ordered MgS₀.₅Se₀.₅ in No. 156, (112̄0)-oriented surface, d_slab = 12.5 Å; r2SCAN+D3(BJ); E_vac − E_CBM: 3.03 eV
Ag5NiSn2 in Pmm2; DFT (LDA); calculated band gap E_g: 0.00 eV
ferroelectric orthorhombic HfO₂, (100)-oriented surface, d_slab = 10.4 Å; DFT-PBE; E_vac − E_CBM: 3.04 eV [measured: HfO2 (phase not stated): electron affinity = 2.7 eV]
In2CTe in R3m; DFT-PBE (remark: doubtful); elastic tensor component C44: 9.78 GPa; ν_H: 0.310; polycrystalline longitudinal elastic wave velocity v_l: 3.481 km s⁻¹; speed of sound (shear waves, polycrystal): 1.827 km s⁻¹; elastic-constant Debye temperature T_D: 206.8 K
1T-HfS₂ in No. 164, freestanding sheet, 2-layer stack; HSE06@PBE; E_vac − E_CBM: 4.76 eV
diamond cubic Si, (001)-oriented surface, 20.5 Å film with H-terminated surfaces; DFT-PBE; E_vac − E_CBM: 3.97 eV
TiMo in No. 65, (010)-oriented surface, d_slab = 11.7 Å; DFT-PBEsol (remark: doubtful: it includes the strain energy of another functional's geometry); specific surface energy: 2.50 J/m2
AlCl₃, germanium atom occupying an aluminum lattice site in a sheet, x_Ge = 25%; LAK; net spin magnetization integrated over the cell: 1 Bohr magnetons; maximum spin magnetic moment on a single atom: 0.322 Bohr magnetons
chalcopyrite AgGaTe₂; PET-OMAD-S (machine-learned potential); ΔH_f: -0.21 eV/atom [measured: formation enthalpy = -140.2 kJ/mol]
Cs₂LiAgCl₄ in No. 99; DFT-PBEsol; B_0: 20 GPa
Hf₂ZrNb₂S₁₀, freestanding sheet; DFT-PBEsol; E_vac − E_F: 5.73 eV
NiAs-type CrTe, (101̄0)-oriented surface, d_slab = 14.0 Å; DFT (r2SCAN); net magnetic moment μ: 1.99 μB per atom
alpha-SnO in No. 129, freestanding sheet, 1 ML; DFT (LDA); E_vac − E_VBM: 5.46 eV [measured: SnO (P4/nmm): ionisation energy = 4.65 eV (film, p-type, measured in air, photoelectron spectroscopy in air)]
B20 NiSi in No. 198; DFT-PBE; lattice parameter a: 4.519 Å; mass per unit volume: 6.244 g/cc; average nearest-neighbour interatomic distance: 2.367 Å; shortest nearest-neighbor distance: 2.367 Å [measured: NiSi (B31 (MnP type), Pnma): density = 5.86 g/cm³]
ZrPtP₂F₂ in No. 6; DFT (LDA) (remark: doubtful: it includes the strain energy of another functional's geometry); ΔH_f: -1.69 eV/atom
TaWTe₄ in No. 187, antimony atom occupying a tellurium lattice site (next to 3 Ta), x_Sb = 6.25%; rev-vdW-DF2; lattice parameter a: 3.602 Å; unit-cell edge length c: 13.99 Å; average distance from the dopant site to its 3 nearest neighbors: 2.828 Å; per-atom volume change ΔV/V_0: -1.000 %
ordered In₀.₄Ga₀.₆P₀.₂As₀.₈ in No. 119, (100)-oriented surface, d_slab = 8.2 Å; DFT-PBEsol; average nearest-neighbour interatomic distance: 2.468 Å; slab thickness between the outermost nuclei: 6.807 Å; shortest nearest-neighbor distance: 2.421 Å
ordered Hf₀.₅Zr₀.₅O₂ in No. 11, (010)-oriented surface, d_slab = 5.4 Å; DFT-PBEsol; average nearest-neighbour interatomic distance: 2.049 Å; slab thickness between the outermost nuclei: 4.592 Å; shortest nearest-neighbor distance: 1.951 Å
SnPN₃ in No. 38; DFT-PBE; cell volume per atom: 14.1 Å^3/atom
ordered LiTa₀.₅Nb₀.₅O₃ in No. 146, neutral tantalum vacancy, 40-site supercell; RPBE; calculated largest energy gap near the Fermi level: 1.931 eV; calculated HOMO-LUMO energy gap ΔE_HL: 0.000 eV
HfNbS4, neutral Nb-on-Hf antisite in a sheet, under +1% of biaxial strain in its plane, 36-atom cell; DFT-PBEsol; E_vac − E_F: 5.52 eV
Ga4As3Sb in Pmm2; rSCAN; m_e*: 0.04 m_0
Al2O3 in R-3, (11-20) surface, 4.8 Å film; DFT-PBEsol; specific surface energy: 1.62 J/m2 [measured: Al2O3 (phase not stated): mean surface energy = 0.9 J/m²]
PdPtAsI in No. 160, freestanding sheet, 3-layer stack; PBE+D3(BJ); average nearest-neighbour interatomic distance: 2.558 Å; vertical distance between the top and bottom atoms: 15.96 Å; mean layer spacing: 6.169 Å
ordered Cd₀.₂₅Zn₀.₇₅S in No. 156, (112̄0)-oriented surface, d_slab = 5.9 Å; DFT-PBE; calculated band gap E_g: 2.35 eV [measured: Cd0.25Zn0.75S (alloy, P63mc): band gap = 3.2 eV (film, optical absorption)]
PdTe₂ in No. 12; LAK; average DOS within approximately ±0.4 eV of the Fermi level: 0.457 states/eV per atom
ordered Sn₀.₇₅Si₀.₂₅C in No. 215; DFT-PBEsol; reciprocal of the direction-averaged inverse hole effective mass: 0.500 m_0; VRH shear modulus G: 102.0 GPa; VRH Young's modulus: 250.6 GPa; frequency of the highest optical mode at Γ in the computed cell: 691.5 cm⁻¹; SnC–SiC mixing energy (F4̄3m endmembers as reference): 61.08 meV atom⁻¹; ν_H: 0.229
ordered Zr₀.₅Ti₀.₅Si in No. 11; PW91; average DOS within approximately ±0.2 eV of the Fermi level: 0.298 states/eV per atom
ordered Ge₀.₇₅Si₀.₂₅ in No. 156, gallium atom occupying a germanium lattice site (site 2 of 6), substituted fraction x = 1/24; PET-OMat-S (machine-learned potential); substitution energy E_sub: 0.26 eV
TiTaSi₄ in No. 12, (110)-oriented surface, d_slab = 10.3 Å; WC; E_vac − E_F: 3.45 eV
Cd₃SSeTe in No. 44, neutral sulfur on the selenium site, vs. pure elements, 30 atoms/cell; PET-OMat-S (machine-learned potential); energy of formation: 0.01 eV
1T-TiSe₂ in No. 164; PBE+D3(BJ); cell volume per atom: 20.5 Å^3/atom [measured: volume = 21.60 Å³/atom (diffraction)]